1. Ag$_3$Hg$_2$Zn$_2$ (I4/mmm): DFT (r2SCAN) enthalpy of formation 0.02 eV per atom
2. Zn$_5$I$_2$O$_{12}$ (P312), (0001)-oriented surface: DFT (r2SCAN) valence band maximum below the vacuum level 6.99 eV
3. KMgSb (P4/nmm): hybrid DFT (HSE06) calculated minimum vertical gap between the valence and conduction bands 1.87 eV, calculated E$_g$ (with SOC) 1.66 eV
4. Sr$_3$GaN$_3$ (P6$_3$/m): r2SCAN+rVV10 G-modulus 43 GPa, Young's modulus 107 GPa
5. NdThNi$_4$ (P6/mmm), (10-13)-oriented surface, treated as non-magnetic: DFT-PBEsol workfunction 3.38 eV
6. ScNbO$_4$ (I-4m2): hybrid DFT (HSE06) calculated E$_{gap}$ 3.48 eV; vs observed: ScNbO4 (monoclinic wolframite-type, P2/c): band gap = 4.8 eV (powder, UV-vis diffuse reflectance)
7. ReI$_3$ (Pmmn): hybrid DFT (HSE06) calculated E$_{gap}$ 0.75 eV
8. Ti$_5$Re$_2$O$_{14}$ (P2$_1$/c): hybrid DFT (HSE06) calculated minimum vertical gap between the valence and conduction bands 1.63 eV
9. BaCuGa (P63/mmc): DFT (r2SCAN) (remark: the magnetic order is undecided) magnetization M 0.00 μB per atom
10. RbAl4Sb3Te2 (P-4m2): r2SCAN+rVV10 enthalpy of formation -0.50 eV per atom
11. RuRh$_5$Pd$_4$Al$_8$Ge$_2$ (I-4m2): DFT (r2SCAN) bulk modulus B$_0$ 152 GPa
12. Re3OsAl4Si4 (P4mm): DFT (r2SCAN) magnetization M 0.00 μB per atom
13. Ti$_3$Ta$_2$Re$_4$Pd (P4/mmm): DFT (r2SCAN) enthalpy of formation -0.51 eV per atom
14. K$_2$LaTh$_5$O$_{11}$N (Pm): hybrid DFT (HSE06) enthalpy of formation -3.32 eV per atom
15. NaBe2AlO4 (R-3m): DFT (r2SCAN) magnetization M 0.00 μB per atom
16. Cu$_3$VO$_4$ (C2/c): DFT (r2SCAN) (remark: no self-trapped carrier was found) energy gain on self-trapping of an excess electron 0.00 eV
17. Ni$_2$IrPt (P4/mmm), (102)-oriented surface: DFT (r2SCAN) workfunction 5.12 eV
18. Ca$_3$Cd$_2$O$_5$ (C2/m): r2SCAN+rVV10 theoretical density 5.32 g/cm^3, formation energy with respect to competing phases 1 meV/atom, E$_{coh}$ 4.86 eV per atom
19. Bi$_2$Zr$_6$O$_{15}$ (Pc): hybrid DFT (HSE06) calculated E$_{gap}$ 3.26 eV
20. ThGe (P63/mmc): DFT (r2SCAN) enthalpy of formation -0.51 eV per atom
21. Co16Al14SiB (Cmmm): DFT (r2SCAN) magnetization M 0.00 μB per atom
22. NaSrB$_2$S$_4$ (I4/mcm), (105)-oriented surface: DFT (r2SCAN) specific surface energy 0.01 J/m2
23. La$_2$N$_2$S (C2/c): DD-r2SCANH with spin-orbit coupling lowest direct band-to-band transition energy minus band gap in DD-r2SCANH 0.13 eV
24. ScVO4 (P-1): hybrid DFT (HSE06) calculated minimum vertical gap between the valence and conduction bands 4.83 eV; vs observed: ScVO4 (I41/amd): optical gap = 3.49 eV (77 K, lowest band of the luminescence excitation spectrum)